Computed values

monoclinic Cd2CrVO6 (P2_1/c) was studied in r2SCAN+U, where its largest local moment equals 2.35 μ_B, its magnetization equals 0.00 T and its energy gain of the FM state over the most stable alternative spin configuration equals -20 meV per magnetic atom.
rhombohedral Rb2Na2HgBi2 (R-3m) was studied in PBE, where its magnetic moment equals 0.00 μB per atom.
rhombohedral Ca6WMoO12 (R-3) was studied in HSE06, where its computed direct gap E_g^dir equals 4.19 eV.
Within PBEsol, hexagonal LuPtSn (P-62m) is found to have a volume of 20.4 Å³/atom.
Within r2SCAN, cubic CoCdH3 (Pm-3m) is found to have a density of 7.32 g/cm3, an energy relative to the most stable decomposition products of 171 meV/atom and a cohesive energy of the solid of 2.39 eV atom⁻¹.
Within r2SCAN+U, tavorite-type LiCo(SO4)F is found to have a voltage averaged over the extraction of all lithium of 4.84 V.
rhombohedral Cs5CuAs2 (R-3m) was studied in r2SCAN+rVV10, where its volume equals 37.6 Å³/atom.
β-HgCrO4 was studied in r2SCAN+U, where its E_f equals -1.25 eV atom⁻¹.
tetragonal IrO2 (P4_2/mnm) was studied in PBE, where its volume equals 10.9 Å³/atom. As measured, it has a volume of 10.68 Å³/atom (diffraction).
Within r2SCAN, rhombohedral Pd2Sn4Sb3 (R-3m) (nonmagnetic calculation) is found to have an E_f of -0.17 eV atom⁻¹.
orthorhombic BaHgS2 (Pmc2_1) was studied in r2SCAN+rVV10, where its computed energy band gap equals 1.45 eV.
orthorhombic HfVMo (Imma) was studied in r2SCAN, where its density equals 10.61 g/cm3, its cohesive energy of the solid equals 5.70 eV atom⁻¹ and its density of states at the Fermi level equals 1.11 per eV per atom.
rhombohedral Gd2CI (R-3m) was studied in r2SCAN, where its largest local moment equals 7.06 μ_B, its magnetization equals 1.81 T, its spin polarization ratio at the Fermi energy (absolute value) equals 16 % and its energy gain of the FM state over the most stable alternative spin configuration equals 8 meV per magnetic atom.
rhombohedral Ba2La2MgTi3O12 (R-3m) was studied in r2SCANh, where its magnetic moment equals 0.00 μB per atom.
trigonal GeMo2Si3N8 (P3m1) was studied in r2SCAN, where its density equals 5.05 g/cm3, its energy relative to the most stable decomposition products equals 0 meV/atom and its cohesive energy of the solid equals 5.72 eV atom⁻¹.
α-ThSi2-type LaSi2 (I41/amd) (no spin) was studied in r2SCAN, where its density equals 4.94 g/cm3, its cohesive energy of the solid equals 5.13 eV atom⁻¹ and its density of states at the Fermi level equals 0.445 per eV per atom. Experiment gives LaSi2 (tetragonal, ThSi2 type, I41/amd) a density of 5 g/cm³.